With r²SCAN, we obtain for NbNi2Ga in P4/mmm, no. 123 an average volume per atom of 13.0 Å³/atom. With PET-OMAD-S (machine-learned potential), we obtain for Li2BeSiSe4 in I-4, no. 82 an average volume per atom of 20.7 Å³/atom. With r²SCAN, we obtain for MnCoZn4 in P4/mmm (-1% uniaxial strain along [100]) (remark: doubtful) an average volume per atom of 13.4 Å³/atom. Calculations on MgTaNi2 in Fm-3m, no. 225 with BEEF-vdW yield an average volume per atom of 14.3 Å³/atom. Calculations on In2Al2N3P in Cm, no. 8 (+0.5% axial strain in the [001] direction) with GGA-PBEsol yield an average volume per atom of 15.1 Å³/atom. Calculations on ZrIr2Zn in P4/mmm, no. 123 with HSE yield an average volume per atom of 15.4 Å³/atom. With vdW-DF-cx, we obtain for PdAuIn2 in P4/mmm, no. 123 an average volume per atom of 18.9 Å³/atom. With optPBE-vdW, we obtain for SrMgAuSiGe in C222_1, no. 20 an average volume per atom of 21.7 Å³/atom. Calculations on SrPd2As2 in I4/mmm, no. 139 with GGA-PBEsol yield an average volume per atom of 19.4 Å³/atom. Calculations on glaserite-type K3ScV2O8 with HSE yield an average volume per atom of 15.4 Å³/atom. Experiment gives K3ScV2O8 (P-3m1) a volume of 15.36 Å³/atom (293 K, diffraction). With OFR2, we obtain for rock-salt HfN (+2.4% axial strain in the [111] direction) an average volume per atom of 11.5 Å³/atom. Experimentally, unstrained HfN (Fm-3m) has a volume of 11.53 Å³/atom (diffraction). With HSE, we obtain for WCo in Pmma, no. 51 (+0.75% equibiaxial strain in (001)) an average volume per atom of 12.8 Å³/atom. With GGA-PBEsol, we obtain for SnSiO3 in R-3, no. 148 an average volume per atom of 13.5 Å³/atom. With HISS+SOC, we obtain for La2NiPd3As4 in C222 an average volume per atom of 18.6 Å³/atom. Calculations on MnP-type PdSi in Pnma with PET-OMAD-S (machine-learned potential) yield an average volume per atom of 14.5 Å³/atom. In the lab, it shows a volume of 14.51 Å³/atom (diffraction). Calculations on ordered Mg0.5Zn0.5O in P4/nmm, no. 129 (-3% equibiaxial strain in (001)) with rigid-ion Morse (force field) yield an average volume per atom of 9.0 Å³/atom. Calculations on PdCuAl2 in P4/mmm, no. 123 with GGA-PBEsol yield an average volume per atom of 13.5 Å³/atom. With PET-OMat-S+D3(BJ) (machine-learned potential), we obtain for Bi2VSbO8 in I-4, no. 82 an average volume per atom of 13.4 Å³/atom. With rVV10, we obtain for CaBiSbF8 in Cm, no. 8 an average volume per atom of 15.6 Å³/atom. With vdW-DF-cx, we obtain for HfSnS4 in P-3m1, no. 164 (+1% equibiaxial strain in (0001)) an average volume per atom of 22.3 Å³/atom. Calculations on MnS2 in R-3m with r2SCAN+rVV10 yield an average volume per atom of 18.7 Å³/atom. When MnS2 (Pa-3) is measured, the volume is 18.76 Å³/atom (diffraction). Calculations on La6As2PSb3 in C2/m, no. 12 with r²SCAN yield an average volume per atom of 32.1 Å³/atom. Calculations on ordered In0.25Al0.75As in Amm2, no. 38 with GGA-PBEsol yield an average volume per atom of 24.1 Å³/atom. Calculations on BaSrMgAs2 in Cmc2_1, no. 36 with SG4 yield an average volume per atom of 29.6 Å³/atom. With SevenNet-0 (machine-learned potential), we obtain for RbLiZnSe2 in I-4m2, no. 119 an average volume per atom of 25.5 Å³/atom. Calculations on SrLaAgGe in F-43m, no. 216 with r2SCAN-L yield an average volume per atom of 27.7 Å³/atom. Calculations on La2Rh4ZnGe3 in P-4m2, no. 115 with HSEsol yield an average volume per atom of 17.9 Å³/atom. With GGA-PBEsol, we obtain for Cu5In in R32, no. 155 an average volume per atom of 12.9 Å³/atom. With rigid-ion Morse (force field), we obtain for h-MgO in P6_3/mmc, no. 194 (P = 4 GPa) an average volume per atom of 11.0 Å³/atom. Measurements on MgO (Fm-3m) at ambient pressure find a volume of 9.31 Å³/atom (296 K, diffraction). With GGA-PBEsol, we obtain for ordered IrIn0.5Ga0.5 in P4/mmm, no. 123 an average volume per atom of 15.1 Å³/atom. Calculations on BaAg2O2 in I4_1/amd, no. 141 with MACE-MPA-0 (machine-learned potential) yield an average volume per atom of 19.7 Å³/atom. With N12, we obtain for Be2Hg2Se3Te in R3m, no. 160 an average volume per atom of 24.1 Å³/atom.